Calculated properties

| crystal | symmetry | experimental value | method | remark | formation enthalpy [eV per atom] |
|---|---|---|---|---|---|
| Sr2PbTiO6 | I4/m | - | PBE | - | -2.4 |
| Pb2CGe | R3m | - | WC | doubtful: it includes the strain energy of another functional's geometry | 1.0 |
| YAg | Cmcm | YAg (Pm-3m): formation enthalpy -53.6 kJ/mol | r²SCAN | - | -0.3 |
| Cd5S3Se2 | Cm | - | PET-OMat-S (machine-learned potential) | - | -0.6 |